First-principles data

Se2 Sn1 Te2 Zr1 (C2/m) by optB88-vdW → volume per atom 30.4 Å³ per atom
Lu2NiIrAl4 (Amm2), +3% biaxial strain in the (010) plane by MACE-MPA-0 (machine-learned potential) → volume per atom 18.1 Å³ per atom
Cu2 Lu2 Pb1 S6 Sr1 (Amm2) by r²SCAN → volume per atom 21.0 Å³ per atom
Br6 Ti1 Zn1 (Fm-3m) by PBEsol+U → volume per atom 31.8 Å³ per atom
Ga2 In1 N6 Sc3 (Amm2) by r²SCAN → volume per atom 12.9 Å³ per atom
Co1 Ga3 Ge2 Sc3 (P-62m), +0.75% [1-100] uniaxial strain by HSE06 → volume per atom 16.7 Å³ per atom
Sb2InSn (P4/mmm), -2% biaxial strain in the (001) plane by PBEsol → volume per atom 26.8 Å³ per atom
Mn3 Pb1 (Pm-3m) by r2SCAN+rVV10 (remark: not the ground state) → volume per atom 17.9 Å³ per atom
Cu1 Se1 Sn6 Te1 (P-6) by r2SCAN+SOC → volume per atom 26.4 Å³ per atom
Lu2C2N4O (C2/c), -1% biaxial strain in the (001) plane by r²SCAN → volume per atom 11.1 Å³ per atom
C4 Pb7 Si1 (P3m1) by r²SCAN → volume per atom 24.5 Å³ per atom
TlSe-type InGaTe₂, +2% [100] uniaxial strain by r²SCAN → volume per atom 31.2 Å³ per atom
As3 Ga5 In3 Sb5 (Pmm2), under biaxial strain of +1% in the (100) plane by vdW-DF2 → volume per atom 33.4 Å³ per atom
Ar (Im-3m), at 2 GPa by optB86b-vdW → volume per atom 29.2 Å³ per atom
Hg4 Se1 Te4 Zn1 (I-4m2) by AM05 → volume per atom 31.7 Å³ per atom
silver metasilicate (P2₁2₁2₁), -0.8% [010] uniaxial strain by MACE-MPA-0+D3(BJ) (machine-learned potential) → volume per atom 13.6 Å³ per atom; vs observed: unstrained Ag2SiO3 (P212121): volume 13.35 Å³/atom (diffraction)